Computed values

PET-OMat-S (machine-learned potential) run on L12 LaSn3 (space group Pm-3m) finished: bulk modulus = 53 GPa [experiment: bulk modulus 51.5 GPa (295 K, from elastic constants of the neutron phonon dispersion)]
rigid-ion Morse (force field) run on TiSn2SiO8 (space group Cmm2) finished: bulk modulus = 236 GPa
DFT-PBEsol run on delta-WN (space group P-6m2) finished: bulk modulus = 409 GPa [experiment: bulk modulus 383 GPa]
DFT-PBE run on hexagonal NbB2 finished: bulk modulus = 288 GPa
PET-OMat-S (machine-learned potential) run on GaInHgS4 (space group Aem2) finished: bulk modulus = 31 GPa
MACE-MPA-0 (machine-learned potential) run on MgCd2ZnO4 (space group P3m1) finished: bulk modulus = 99 GPa
DFT-PBE run on TaBiBa2O6 (space group C2/m) finished: bulk modulus = 123 GPa
DFT-PBEsol run on Al3PSb2 (space group Imm2) finished: bulk modulus = 62 GPa
PET-OMat-S (machine-learned potential) run on Ti2V2Si3Hf (space group Pmmm) finished: bulk modulus = 146 GPa
optB88-vdW run on trigonal Te (space group P3_121) finished: bulk modulus = 27 GPa [experiment: bulk modulus 23 GPa (298 K, isothermal)]
DFT-PBE run on simple cubic Bi finished: bulk modulus = 47 GPa [experiment: Bi (R-3m): bulk modulus 31.6 GPa]
DFT-PBEsol run on HfSiO4 (space group P2) finished: bulk modulus = 40 GPa
MACE-MPA-0+D3(BJ) (machine-learned potential) run on ZnLiSbS4 (space group I-4), at 0.5 GPa finished: bulk modulus = 37 GPa
PET-OMat-S (machine-learned potential) run on NbGaCu4O8 (space group I-4m2) finished: bulk modulus = 70 GPa
DFT-PBE run on Ge5SiN8 (space group F-43m) finished: bulk modulus = 228 GPa
DFT-PBEsol run on Li2InSn (space group Fm-3m), at 2 GPa finished: bulk modulus = 48 GPa
PET-MAD-S 1.6 (machine-learned potential) run on Ti2AuCuSi4 (space group P-4m2) finished: bulk modulus = 118 GPa
DFT-PBEsol run on rock-salt TiC (space group Fm-3m) finished: bulk modulus = 267 GPa [experiment: bulk modulus 242 GPa (cubic, polycrystal, 293 K)]
PET-OMat-S (machine-learned potential) run on RuZrC (space group P-62m) finished: bulk modulus = 229 GPa
DFT (LDA) run on SnGeS2 (space group P4/mmm) finished: bulk modulus = 69 GPa
rVV10 run on rock salt BN finished: bulk modulus = 354 GPa [experiment: BN (cubic, F-43m): bulk modulus 369 GPa]
PET-OMat-S (machine-learned potential) run on RhCuAl4 (space group P4/mmm) finished: bulk modulus = 108 GPa
PET-OMat-S (machine-learned potential) run on Co2NiAl (space group Pmmm) finished: bulk modulus = 169 GPa
PET-OMat-S (machine-learned potential) run on SnGe3Se4 (space group Cmmm) finished: bulk modulus = 54 GPa